First-principles data

Sr2ZnN2 in #139, under biaxial strain of +1% in the (001) plane
functional: DFT-PBEsol
strain normal to the (001) plane: -0.412 %

Ba8EuB6N12 in #221
functional: PBE+U
volume: 19.0 Å³/atom

ditantalum pentoxide (Ta2O5) in #12, under biaxial strain of -1% in the (100) plane
functional: PET-OMat-S (machine-learned potential)
energy relative to the unstrained cell: 1.328 meV/atom
mean in-plane stress, positive in tension: -1.210 GPa

Sc3In2N5 in Immm
functional: DFT-PBE
remark: doubtful: it includes the strain energy of another functional's geometry
energy of formation: -0.98 eV/atom

YSc5N6 in #164, +2.4% biaxial (0001) strain at constant perpendicular cell length
functional: DFT-PBE
density of states within about 0.4 eV of the Fermi level: 0.036 states/eV per atom

Li3Hg2SbO6 in #12
functional: AM05
energy of formation: -1.33 eV/atom

carborundum (SiC) in #160
functional: AM05
volume: 10.5 Å³/atom
experiment: SiC (P3m1): volume 10.35 Å³/atom (diffraction)

ordered ZnS0.6Te0.4 in #139
functional: DFT (LDA)
energy of formation: -0.39 eV/atom

tin(IV) oxide (SnO2) in #155
functional: DFT-PBE
volume: 27.0 Å³/atom
experiment: SnO2 (P42/mnm): volume 11.91 Å³/atom (diffraction)

PtCuTi in #216
functional: MACE-MPA-0 (machine-learned potential)
energy of formation: -0.15 eV/atom

ordered In0.5Ga0.5N in #8, ε_[010] = -1.5%, uniaxial
functional: SevenNet-l3i5 (machine-learned potential)
energy relative to the unstrained cell: 1.769 meV/atom
uniaxial stress, positive in tension: -2.745 GPa

ordered MgSe0.2Te0.8 in #82
functional: DFT-PBEsol
energy of formation: -0.89 eV/atom